Formula; Space group; System; Theory; Remark; Result; expt.
GeC2N4; Pn-3m, #224; -; vdW-DF2; -; theoretical VBM–CBM gap 3.8 eV; -
TlTaO4; P2/c, #13; -; DFT-r2SCAN; -; average distance from the Tl site to its 6 nearest neighbors 2.265 Å; -
Ti4CoPd; P4/mmm, #123; -; MACE-MPA-0 (machine-learned potential); -; ΔHf -0.4 eV per atom; -
Nb3Fe2Au; P4/mmm; -; DFT-HSE06; -; magnetic moment per atom 0.8 μ_B/atom; -
C6H11AuCl2S3; P212121, #19; uniaxial strain ε = +1% along [001]; HSE06+D3; -; atomic volume 13 Å3/atom; unstrained C6H11AuCl2S3 (P212121): volume = 12.47 Å³/atom (173 K, diffraction)
Ti4C3O; Cmmm, #65; -; BLYP; -; average DOS within approximately ±0.2 eV of the Fermi level 0.336 states/eV per atom; -
Nb2Ti3Cu4; P-3m1, #164; -; DFT-HSE06; -; atomic volume 15 Å3/atom; -
Cd3PbSeTe3; P3m1; on the lattice of Cd3HgSeTe3; GW (G0W0@HSE06); -; theoretical smallest direct gap 1.841 eV; -
SnMoS4; P2/m, #10; -; rVV10; -; B0 42 GPa; -
Ba3PbSn2O9; P-3m1; -; M06-SX; -; theoretical VBM–CBM gap 2.1 eV; -
UTi2; Fd-3m, #227; -; DFT (LDA); -; atomic volume 17 Å3/atom; -
SbS; P63mc, #186; -; rVV10; -; relative energy E_rel (reference: P-3m1 structure) 404.7 meV/atom; -
Cu3Au-type TiPt3; -; uniaxial strain ε = +0.5% along [001]; optB88-vdW; -; atomic volume 15 Å3/atom; unstrained TiPt3 (Pm-3m): volume = 14.80 Å³/atom (diffraction)
CTe2 (carbon ditelluride); Pbcn, #60; at p = 0.5 GPa; GW (G0W0@HSE06); -; theoretical smallest direct gap 1.830 eV; -
Ti2Pt2Se5Te3; P3m1; -; r2SCAN+D3(BJ); doubtful: it includes the strain energy of another functional's geometry; ΔHf -0.8 eV per atom; -
Ti5Co; P4/mmm, #123; -; HSEsol; -; "average DOS within approximately ±0.2 eV of the Fermi level 0.757 states/eV per atom; spin polarisation near the Fermi level 3.55 %; largest local magnetic moment (spin contribution) 1.544 Bohr magnetons"; -